{"compound": "MoN₂Zr", "space_group": "No. 166", "method": "PET-MAD-S 1.6 (machine-learned potential)", "bulk modulus [GPa]": 248}
{"compound": "CN₄Nb₃Ti₂", "space_group": "No. 71", "method": "PBEsol", "lattice constant a [Å]": 3.047, "lattice constant b [Å]": 4.319, "lattice constant c [Å]": 15.39, "density [g/cm³]": 7.258, "mean distance to the nearest neighbour [Å]": 2.146}
{"compound": "MgZnO2", "space_group": "Cm", "system": "+1.5% uniaxial strain along [100], other dimensions held", "method": "PBE", "mean electron effective mass [m_e]": 0.26}
{"compound": "ordered Mg₀.₈Zn₀.₂O", "space_group": "No. 166", "method": "PW91", "hole mass (harmonic mean over directions) [m_e]": 1.165}
{"compound": "Hf₃Ni₂Si₃", "space_group": "No. 63", "system": "biaxial ε∥ = +3.6%, (100) plane", "method": "PBEsol", "volume [Å³/atom]": 15.5, "measured": "unstrained Hf3Ni2Si3 (Cmcm): volume = 15.35 Å³/atom (diffraction)"}
{"compound": "4H-silicon carbide", "space_group": "No. 186", "system": "biaxial ε∥ = -1%, (112̄0) plane", "method": "GFN1-xTB (tight binding)", "volume [Å³/atom]": 11.1, "measured": "unstrained SiC (R3m): volume = 10.33 Å³/atom (diffraction)"}
{"compound": "Cl₂KTl", "space_group": "No. 164", "method": "RPBE", "remark": "without LO-TO splitting", "highest zone-center phonon frequency [cm-1]": 136}
{"compound": "TiMoNi3Al3", "space_group": "R3m", "method": "PBEsol", "volume [Å³/atom]": 13.1}